First-principles data

crystal; symmetry; system; observed; functional; remark; top optical phonon [cm-1]
Mo3S3Se2Te; P3m1, #156; +0.8% strain applied along the [1-100] axis; -; GFN1-xTB (tight binding); "doubtful: it relaxed to a cell whose proportions differ from the given one's by over 8%; without LO-TO splitting"; 380
2H-WSe2; P6_3/mmc, #194; [1-100], [11-20] shear strain component = +6.75%; unstrained WSe2 (P63/mmc): highest zone-centre phonon 310 cm⁻¹ (resonant Raman scattering); SevenNet-l3i5+D3(BJ) (machine-learned potential); without LO-TO splitting; 310